First-principles data

## AlInO3 [C2/m]
DFT-PBEsol results
unit-cell parameter a: 12.84 Å
unit-cell parameter b: 3.173 Å
c lattice constant: 5.924 Å
density ρ: 5.324 g/cm3
average nearest-neighbor distance: 1.843 Å
β (conventional cell): 101.2 degrees

## BaO6Zr3 [R32], at p = 10 GPa
DFT-PBEsol results
unit-cell parameter a: 5.898 Å
c lattice constant: 12.77 Å
density ρ: 6.566 g/cm3
average nearest-neighbor distance: 2.096 Å
smallest first-neighbour distance of oxygen: 2.019 Å
maximum first-shell O–neighbour separation r_max: 2.223 Å

## CuIn4 [C2/m], at 3 GPa
DFT-PBEsol results
unit-cell parameter a: 5.837 Å
unit-cell parameter b: 3.151 Å
c lattice constant: 11.88 Å
density ρ: 8.177 g/cm3
average nearest-neighbor distance: 2.830 Å
smallest first-neighbour distance of copper: 2.670 Å

## Fe4O9Sb2 [Cc]
PBE+U results
unit-cell parameter a: 9.287 Å
unit-cell parameter b: 5.326 Å
c lattice constant: 14.33 Å
β (conventional cell): 91.20 degrees

## tetragonal BaO2 [I4/mmm], -2% biaxial strain in the (110) plane
DFT-PBE results
unit-cell parameter a: 3.822 Å
c lattice constant: 6.785 Å
density ρ: 5.676 g/cm3
average nearest-neighbor distance: 1.877 Å
smallest first-neighbour distance of barium: 2.646 Å
maximum first-shell Ba–neighbour separation r_max: 2.848 Å
expt.: unstrained BaO2 (tetragonal CaC2 type, I4/mmm): a = 3.815, c = 6.851 Å (298 K); unstrained BaO2 (tetragonal, I4/mmm): density = 5.43 g/cm³

## Ag5AsMnO6 [P-31c]
PBE+U results
unit-cell parameter a: 5.712 Å
c lattice constant: 12.37 Å

## tetragonal BaTiO3 [P4mm]
DFT-PBEsol results
unit-cell parameter a: 3.955 Å
c lattice constant: 4.045 Å
density ρ: 6.119 g/cm3
average nearest-neighbor distance: 2.083 Å
smallest first-neighbour distance of barium: 2.774 Å
maximum first-shell Ba–neighbour separation r_max: 2.885 Å
expt.: a = 3.99, c = 4.03 Å (tetragonal perovskite), density = 6 g/cm³ (perovskite, approximate)

## O8P2Te [Pnnm], ε_biax = +1.5% in the (001) plane
DFT-PBE results
unit-cell parameter a: 7.145 Å
unit-cell parameter b: 7.873 Å
c lattice constant: 5.176 Å
density ρ: 3.622 g/cm3
average nearest-neighbor distance: 1.586 Å
smallest first-neighbour distance of oxygen: 1.457 Å

## CoCu5Ni4 [P-6m2], at p = 10 GPa
DFT-PBEsol results
unit-cell parameter a: 2.429 Å
c lattice constant: 20.22 Å
density ρ: 9.825 g/cm3
average nearest-neighbor distance: 2.429 Å
smallest first-neighbour distance of cobalt: 2.429 Å
maximum first-shell Co–neighbour separation r_max: 2.476 Å

## GeGa2Te4 [I-4m2], at 4 GPa
DFT (LDA) results
unit-cell parameter a: 5.575 Å
c lattice constant: 10.94 Å
density ρ: 7.055 g/cm3
average nearest-neighbor distance: 2.741 Å
mean bond length between the Ga site and its 6 nearest neighbours: 2.771 Å

## alpha-Cr2O3
DFT-PBEsol results
unit-cell parameter a: 4.854 Å
c lattice constant: 13.74 Å
density ρ: 5.399 g/cm3
average nearest-neighbor distance: 1.942 Å
smallest first-neighbour distance of chromium: 1.942 Å
maximum first-shell Cr–neighbour separation r_max: 2.001 Å
expt.: a = 4.959, c = 13.593 Å (powder XRD), density = 5.21 g/cm³ (eskolaite, 298 K)

## NaBiS2 [P4/mmm], at 2 GPa
DFT-r2SCAN results
unit-cell parameter a: 4.017 Å
c lattice constant: 5.480 Å
density ρ: 5.560 g/cm3
average nearest-neighbor distance: 2.740 Å
smallest first-neighbour distance of sodium: 2.740 Å
maximum first-shell Na–neighbour separation r_max: 2.841 Å